Computed values

Crystal & Space group & Case & Theory & Remark & Result & measured \\
\hline
rhombohedral ordered PbS0.4Se0.6 & R-3m & - & r2SCAN & - & a 4.310 Å; lattice parameter c 52.78 Å; mass per unit volume 7.842 g cm⁻³; average nearest-neighbor distance ⟨dNN⟩ 3.040 Å & - \\
monoclinic BiSb2ScSe2Te4 & Pm & (010) biaxial strain, ε = +0.5% & r2SCAN+D3(BJ) & - & largest Bi–ligand distance in the first coordination shell 3.243 Å; strain perpendicular to the (010) plane -0.208 % & - \\
rhombohedral IrTa3Zr2 & R-3m & - & r2SCAN & - & calculated band gap Eg 0.00 eV & - \\
rhombohedral AlAs2Ga6P5 & R3m & - & PET-OMat-S (machine-learned potential) & - & formation energy per atom -0.41 eV/atom & - \\
trigonal Ca2Cl2Te & P-3m1 & - & HSE06+BSE & - & exciton binding energy (lowest direct state) 0.495 eV; E_opt (first bright exciton) 3.631 eV; n(589 nm) with excitonic effects 2.339 & - \\
rhombohedral AuCNS & R3m & - & AFQMC & - & atomisation energy per atom 4.229 eV/atom & - \\
tetragonal As2BiCsZn4 & P4/mmm & - & PBEsol & - & atomic volume 24.4 Å^3/atom & - \\
rhombohedral Bi & R-3m & - & r2SCAN & - & atomic volume 36.7 Å^3/atom & volume = 35.07 Å³/atom (78 K, diffraction) \\
Lu3SeP2 & Immm & - & PBEsol & - & formation energy per atom -1.71 eV/atom & - \\
Nb2O5 & Fdd2 & - & PBEsol & - & lowest Γ-point phonon frequency excluding acoustic modes (imaginary reported as negative) 24.78 1/cm; average high-frequency dielectric constant 2.744; directionally averaged long-wavelength refractive index 1.656 & Nb2O5 (B, C2/c): refractive index = 2.64 (at 632.8 nm) \\
rhombohedral Mo2V3 & R-3m & - & PBEsol & doubtful & ab-plane unscreened plasma frequency 5.791 eV & - \\
monoclinic AsB3PSb & Cm & +1.6% [100] uniaxial strain, lateral dimensions fixed & LDA & - & calculated direct band gap 0.976 eV & - \\
tetragonal AuGa6La & P4/mmm & under 10 GPa & PBEsol & - & lowest Γ-point phonon frequency excluding acoustic modes (imaginary reported as negative) 44.13 1/cm & - \\
orthorhombic O5Ta2 & Pmmn & +3% [010] uniaxial strain & r2SCAN & - & E_strained − E_unstrained 9.316 meV/atom; uniaxial stress (tension positive) 7.145 GPa & - \\
monoclinic MgO6V2 & C2/m & (001) biaxial strain, ε = -1.6% & r2SCAN & doubtful: this method may have relaxed the cell to another structure than the given one & total (electronic + ionic) dielectric constant 10.7 & - \\
tetragonal Pt8W & I4/mmm & - & PBEsol & - & formation energy per atom -0.21 eV/atom & - \\
monoclinic BiO4Y & C2/c & same cell size and shape as LaBiO4 & r2SCAN & - & average nearest-neighbor distance ⟨dNN⟩ 2.147 Å; mean bond length between the Y site and its 8 nearest neighbours 2.508 Å & - \\
trigonal Ag2Ca3P4Zn2 & P-3m1 & - & PBEsol & - & formation energy per atom -0.73 eV/atom & - \\
rhombohedral Ir3P4RhS4 & R3 & - & MACE-MPA-0 (machine-learned potential) & - & bulk modulus K 183 GPa & - \\
tetragonal B2LiRu2 & P4/mbm & - & PBEsol & - & bulk modulus K 254 GPa & - \\
rhombohedral ordered GaP0.5Sb0.5 & R3m & (0001) biaxial strain, ε = +2.4% & LDA & - & atomic volume 24.8 Å^3/atom & - \\
Lu4PAsBiSb & P2/m & - & PBEsol & - & formation energy per atom -1.18 eV/atom & - \\
ZrO2 & P42/nmc & +2% uniaxial strain along [001], other dimensions held & rigid-ion Morse (force field) & doubtful & E_strained − E_unstrained 8.935 meV/atom; uniaxial stress (tension positive) 12.79 GPa & - \\
trigonal Al4In2P3Sb3 & P3m1 & - & r2SCAN+SOC & doubtful: it includes the strain energy of another functional's geometry & formation energy per atom -0.36 eV/atom & - \\